Computed values

Task: estimate the DFT-HSE06 result for shandite-type Co3Sn2S2.
Answer: largest local magnetic moment (spin contribution) 0.517 μB
Experiment gives Co3Sn2S2 (R-3m) an ordered moment of 0.32 μB (rhombohedral shandite-type, kagome Co layers, single crystal, for Co, 2 K, bulk magnetization).

Task: estimate the DFT-PBE result for CaCuF4 [I4/mcm].
Answer: largest local magnetic moment (spin contribution) 0.716 μB

Task: estimate the DFT-PBE result for a neutral Si vacancy in willemite-II Si3N4 [I-43d] (28-atom cell) (remark: doubtful).
Answer: largest local magnetic moment (spin contribution) 0.444 μB

Q: What does DFT-PBEsol give for MnCo6Pt [P4/mmm]?
A: The largest local magnetic moment (spin contribution) is 1.451 μB.

Task: estimate the PBE+D3 result for a neutral missing Zn atom (site 3 of 5) in CdZn5S6 [P3m1] (36-site supercell).
Answer: largest local magnetic moment (spin contribution) 0.000 μB

Q: What does DFT-PBE give for the (1 1 0) face of half-Heusler VFeSb (thickness t = 6.1 Å) (remark: doubtful)?
A: The largest local magnetic moment (spin contribution) is 1.636 μB.

Task: estimate the DFT-r2SCAN result for an ultrathin sheet of GeCr2SiTe6 [R3] (2 layers thick).
Answer: largest local magnetic moment (spin contribution) 3.001 μB

Task: estimate the SCAN result for an ultrathin sheet of Cr2BrCl5.
Answer: largest local magnetic moment (spin contribution) 2.720 μB

Q: What does DFT-PBE give for the (1 1 0) face of VNiSi [F-43m] (thickness t = 9.6 Å)?
A: The largest local magnetic moment (spin contribution) is 0.212 μB.